Formula  Space group  Case  Theory  Remark  Result  observed
La2AgIn3  P3m1  neutral La vacancy (site 2 of 2), 36-atom cell  r2SCAN  -  density of states within about 0.4 eV of the Fermi level 0.509 states/eV per atom  -
PdLa4PS2  #10  -  PBEsol  -  bulk modulus 80 GPa  -
Cd2OSe(100) surface  #62  slab thickness = 12.0 Å  HSE06  -  calculated band gap 0.99 eV  -
VSc2AsO8  #119  -  HSE06  -  calculated band gap 4.88 eV  -
NiAs-type MgTe  #194  point defect Ta_Mg, 1 of 36 replaced  r2SCAN+D3(BJ)-ATM  -  calculated widest gap near the Fermi level 0.677 eV; calculated gap between filled and empty levels 0.312 eV  undoped MgTe (F-43m): band gap = 3.6 eV
Al4Co  #139  point defect Si_Al (12-fold site), 1 of 36 replaced  r2SCAN  -  lattice constant a 2.751 Å; lattice constant c 18.67 Å; mean distance from the doped site to its 12 nearest neighbours 2.826 Å; change in volume per atom -0.492 %  -
Hg3SSe2(010) surface  #9  slab thickness = 19.3 Å  LDA  -  ionization energy 5.40 eV  -
TiPt7  I4/mmm  (100) surface, 7.8 Å film  SG4  doubtful: it includes the strain energy of another functional's geometry  surface energy 2.46 J/m2  -